Within MS-PBEl, the (0001) facet of NbNi3 (space group P63/mmc) (d_slab = 8.5 Å) is found to have a density of states within about 0.2 eV of the Fermi level of 0.683 states/eV per atom.
Within HSEsol, Ga3RhSr (space group I4mm) is found to have a density of states within about 0.2 eV of the Fermi level of 0.445 states/eV per atom.
The (100) facet of Au2HoSi2 (space group I4/mmm) (d_slab = 8.5 Å) was studied in PBEsol, where its surface energy equals 1.26 J/m².
The (110) surface of Sr4CaO5 (space group I4/m) (16.9 Å film) was studied in HSE06, where its mean distance to the nearest neighbour equals 2.437 Å, its distance between the film's outermost nuclei equals 15.71 Å and its shortest distance between two atoms equals 2.293 Å.
The (100) surface of Sc2V3O8 (space group C2/m) (14.9 Å film) was studied in HSE06 (remark: doubtful: it includes the strain energy of another functional's geometry), where its surface energy equals 1.69 J/m².
Within r2SCAN, neutral La on the Ca site in CaFe2LaO6 (space group R32) (simulation box of 40 atoms) is found to have a mean outward shift of the defect site's first shell of neighbours of 0.027 Å and a largest shift of a host atom of 0.029 Å.
Within PBEsol, the (110) facet of cubic AsB (space group F-43m) (d_slab = 6.8 Å) is found to have an ionization potential of 5.25 eV.
Within r2SCAN, Rh6Ti5V (space group Immm) is found to have a volume of 14.5 Å³ per atom.
A neutral vacant Y site in Pd5TeY (space group P4/mmm) (pure-element reservoirs, 28-atom supercell) was studied in OFR2 (remark: doubtful: it includes the strain energy of another functional's geometry), where its defect formation energy equals 4.76 eV.
Within HSE06, Au at the Zn position (site 3 of 3) in InO6ScZn3 (space group R3m) (substitution level 1/9) is found to have a calculated widest gap near the Fermi level of 1.696 eV, a calculated gap between filled and empty levels of 1.696 eV, a net spin moment of the cell of 1 μB and a largest spin moment on one atom of 0.497 μB.
IrRuNi6Ge2Si6 (space group R3) was studied in LDA (remark: doubtful: it includes the strain energy of another functional's geometry), where its energy of mixing from RuNi3GeSi3 and IrNi3GeSi3 in the R3 structure equals -2.173 meV/atom.
Within HSE06, the (110) surface of HfTaC2 (space group P4/nmm) (9.0 Å film) is found to have a density of states within about 0.2 eV of the Fermi level of 0.174 states/eV per atom.
Within optB88-vdW, Ca2MgS3 (space group Immm) is found to have a calculated band gap of 2.64 eV.
The (100) facet of AlSbTe3 (space group P-1) (d_slab = 8.1 Å) was studied in r2SCAN, where its calculated band gap equals 1.38 eV.
Within PBEsol, CrNiP (space group Pnma) (remark: not the ground state) is found to have a lattice constant a of 5.607 Å, a lattice constant b of 3.498 Å, a lattice constant c of 6.687 Å, a density of 7.175 g/cm³, a mean distance to the nearest neighbour of 2.230 Å and a shortest distance between two atoms of 2.174 Å. Experimentally, CrNiP (Pnma) has a = 5.796, b = 3.534, c = 6.812 Å (298 K, powder X-ray diffraction, on the paper's own axes).
Within PBEsol, a neutral Bi interstitial in Bi6O12Ta (space group R-3) (pure-element reservoirs, 38-atom supercell) is found to have a defect formation energy of 1.40 eV.